trirutile Ta2VO6 / HSEsol / calculated least direct gap 1.47 eV / density 8.30 g/cm³ / energy above competing phases -41 meV/atom
hexagonal Na3TaNb2O6 [P-6m2, hexagonal] / hybrid DFT (HSE06) / calculated least direct gap 2.24 eV
tetragonal KNaAl2Te4 [P4/mcc, tetragonal] / hybrid DFT (HSE06) / calculated least direct gap 2.23 eV
orthorhombic Ag2PdO3 [Imma, orthorhombic] / hybrid DFT (HSE06) / calculated least direct gap 0.92 eV
triclinic Cr4Ti5GeO18 [P1, triclinic] / HSEsol / calculated least direct gap 3.21 eV / calculated band gap with spin-orbit coupling 3.11 eV / density 4.86 g/cm³ / energy above competing phases 35 meV/atom
BaCdSiS4 [Ama2] / DFT-PBEsol / calculated least direct gap 2.98 eV
Dy2O3 [Ia-3] / hybrid DFT (HSE06) (remark: 4f levels left out) / calculated least direct gap 5.50 eV / calculated band gap with spin-orbit coupling 5.46 eV; vs expt.: band gap = 4.9 eV (optical edge), band gap = 4.8 eV
rhombohedral NiPdO3 [R-3, rhombohedral] / hybrid DFT (HSE06) / calculated least direct gap 2.75 eV
FeTiO3 [P-1] / r2SCAN+U / calculated least direct gap 2.06 eV
hexagonal LiAgV2Te3 [P63mc, hexagonal] / hybrid DFT (HSE06) / calculated least direct gap 2.19 eV
orthorhombic Cd4Se3S [Pmn21, orthorhombic] / HSEsol / calculated least direct gap 1.62 eV / calculated band gap with spin-orbit coupling 1.51 eV / density 5.51 g/cm³ / energy above competing phases 2 meV/atom
triclinic HfB2O5 [P1, triclinic] / hybrid DFT (HSE06) / calculated least direct gap 6.43 eV / calculated band gap with spin-orbit coupling 6.34 eV
Li2O [P42/mnm] / hybrid DFT (HSE06) / calculated least direct gap 5.21 eV
calcite-type indium borate [R-3c, rhombohedral] / hybrid DFT (HSE06) / calculated least direct gap 5.28 eV
trigonal MgZnO2 [P3m1, trigonal] / r2SCANh / calculated least direct gap 2.85 eV / density 4.31 g/cm³ / energy above competing phases 60 meV/atom; vs expt.: MgZnO2 (alloy, P63mc): band gap = 4.5 eV (film)
monoclinic Sr2YbMgSi2O8 [P21/c, monoclinic] / hybrid DFT (HSE06) / calculated least direct gap 2.85 eV